PBEsol run on CoAg [P-6m2] finished: density of states within about 0.4 eV of the Fermi energy = 1.157 states/eV per atom, spin polarization near the Fermi level = -73.63 %, largest atomic spin magnetic moment = 1.870 Bohr magnetons
optB86b-vdW run on MnCo3 [Pmm2] (remark: doubtful) finished: density of states within about 0.4 eV of the Fermi energy = 1.534 states/eV per atom, spin polarization near the Fermi level = -5.76 %, largest atomic spin magnetic moment = 1.264 Bohr magnetons [measured: Co0.75Mn0.25 (alloy, Fm-3m): ordered moment 0.6 μB (for Co, average moment)]